Simulation summary

compound & space group & system & experiment & theory & cell volume per atom [Å3/atom] \\
\hline
Mg3Bi2 & C2/m & - & - & DFT (LDA) & 26.6 \\
bcc Rb & - & +1.6% (111) biaxial strain & unstrained Rb (Im-3m): volume 87.10 Å³/atom (5 K, diffraction) & DFT-PBEsol & 88.4 \\